When AuO2F6 (space group P-1) is calculated with r²SCAN+D3(BJ), the atomic volume is 12.5 Å3/atom. Experimentally, AuO2F6 (P-1) has a volume of 13.06 Å³/atom (diffraction).